Q: What does MS-PBEl give for cubic TiBi (space group P213)?
A: The density of states within about 0.4 eV of the Fermi level is 0.657 states/eV per atom.

Task: estimate the HISS result for a (110)-oriented tetragonal Sc4Zr surface (space group I4/m) (film thickness 15.2 Å) (remark: doubtful: it includes the strain energy of another functional's geometry).
Answer: surface energy 1.32 J/m²

Task: estimate the HSEsol result for Ca5Pd2Ge (space group Fmmm).
Answer: density of states within about 0.4 eV of the Fermi level 0.434 states/eV per atom

Task: estimate the DFT (LDA) result for a (11-20)-oriented rhombohedral ScCuOS surface (space group R-3m) (film thickness 9.0 Å) (remark: doubtful: it includes the strain energy of another functional's geometry).
Answer: surface energy 1.08 J/m²

Q: What does DFT-HSE06 give for a neutral niobium vacancy (VNb) (site 1 of 2) in tetragonal ordered Ta0.625Nb0.375C (space group P4/mmm) (32 atoms per supercell)?
A: The density of states within about 0.4 eV of the Fermi level is 0.266 states/eV per atom.

Q: What does DFT-r2SCAN give for indium-site tin (SnIn) in tetragonal TiIrRhIn (space group I-4m2) (substituted fraction x = 1/8)?
A: The density of states within about 0.4 eV of the Fermi level is 0.343 states/eV per atom.

Task: estimate the BLYP result for the (101) surface of Ru2Al3 (space group I4/mmm) (12.0 Å film).
Answer: surface energy 1.91 J/m²

Q: What does optB88-vdW give for a neutral ruthenium vacancy (VRu) (5-fold site) in tetragonal LaRu2Sb2 (space group P4/nmm) (30 atoms per supercell)?
A: The density of states within about 0.4 eV of the Fermi level is 0.643 states/eV per atom.

Task: estimate the HSE12s result for monoclinic CrWN2 (space group Cm).
Answer: largest spin moment on one atom 3.105 μB

Task: estimate the DFT-PBEsol result for ScNbO4 (space group C2/c).
Answer: volume 10.8 Å³ per atom

Q: What does r2SCAN+rVV10 give for manganese-site vanadium in G-phase MnAl12 (substituted fraction x = 1/4)?
A: The substitution energy is -0.08 eV.

Q: What does DFT-PBEsol give for a (10-10)-oriented film of Ca6AuSb2 (approximately 14 Å thick, indexed in the unit cell of the ordered structure)?
A: The work function is 2.76 eV.

Experiment gives Zn2PN3 (Cmc21) an optical gap of 3.7 eV (at an unstated temperature, by diffuse reflectance spectroscopy, on a powder).
Q: What does DD-RSH-CAM give for Co substituting for P in Zn2PN3 (space group Cmc21) (1 in 6)?
A: The theoretical widest gap near the Fermi level is 3.137 eV and the theoretical gap between filled and empty levels is 3.137 eV.

Task: estimate the r2SCAN+SOC result for platinum-site rhodium (RhPt) in L12 PtCu3 (substituted fraction x = 1/8).
Answer: density of states within about 0.4 eV of the Fermi level 0.539 states/eV per atom

Q: What does DFT (LDA) give for selenium-site arsenic (AsSe) in monoclinic Ag2CdSiS3Se (space group Cm) (substituted fraction x = 1/4) (remark: doubtful: it includes the strain energy of another functional's geometry)?
A: The substitution energy is 1.37 eV.

Q: What does DFT-PBEsol give for a (110)-oriented film of LaCN2F (approximately 13 Å thick, indexed in the unit cell of the ordered structure)?
A: The electron affinity is 2.56 eV.